First-principles data

S2 W1 (space group P-3m1) by PBE => volume 20.9 Å³ per atom; vs lab value: S2 W1 (R3m): volume 17.74 Å³/atom (diffraction)
Br3 K1 Mg1 (space group Pnma) by r2SCAN => volume 28.9 Å³ per atom
Cr1 F3 Na1 (space group Pnma) by r2SCAN => volume 12.6 Å³ per atom
Li3Sr3W2N7 (space group R-3m) by r2SCAN => volume 17.5 Å³ per atom
ZrAl2Si (space group I4/mmm) by r2SCAN => volume 16.7 Å³ per atom
Mg1 Si1 Yb1 (space group P-62m) by r2SCAN => volume 21.6 Å³ per atom
C1 Cs1 O4 Pb1 (space group P-6) by r2SCAN => volume 17.3 Å³ per atom
Mg2AlB2 (space group R-3m) by r2SCAN => volume 13.4 Å³ per atom
Ba3 Ge15 Si8 (space group Pm-3n) by r2SCAN => volume 22.7 Å³ per atom
Cl4 K2 O2 Os1 (space group I4/mmm) by r2SCAN => volume 23.7 Å³ per atom; vs lab value: volume 23.76 Å³/atom (diffraction)
Al1 Ca1 Si1 (space group P63/mmc) by r2SCAN => volume 22.4 Å³ per atom
Ga2 Ge2 Mn1 Ru2 (space group I41) by r2SCAN => volume 16.7 Å³ per atom
La2 Pt1 Rh3 Si4 (space group Ibam) by r2SCAN => volume 17.7 Å³ per atom
As2 Fe1 Rb1 Zn1 (space group Cmme) by r2SCAN+rVV10 => volume 23.1 Å³ per atom
Cl4 Pd1 Rb2 (space group P4/mmm) by PBE => volume 34.5 Å³ per atom
O6 Sb1 Sn1 Tl1 (space group P42nm) by r2SCAN+rVV10 => volume 12.6 Å³ per atom
NaN3 (space group R-3m) by r2SCAN => volume 14.3 Å³ per atom
Na2RuTaO6 (space group P21/c) by r2SCAN => volume 11.2 Å³ per atom
Na1 O4 Rb2 V1 (space group Cmc21) by r2SCAN => volume 18.9 Å³ per atom
As2 Ba1 O6 (space group I4122) by r2SCAN => volume 13.4 Å³ per atom
Ge2 Ru2 Sr1 (space group Fddd) by r2SCAN => volume 20.5 Å³ per atom
Mn3 O8 Pd2 (space group C2/m) by PBE => volume 11.4 Å³ per atom
Be1 F6 Zr1 (space group Fm-3m) by PBE => volume 13.6 Å³ per atom
PON (space group Cc) by HSE06 => volume 12.8 Å³ per atom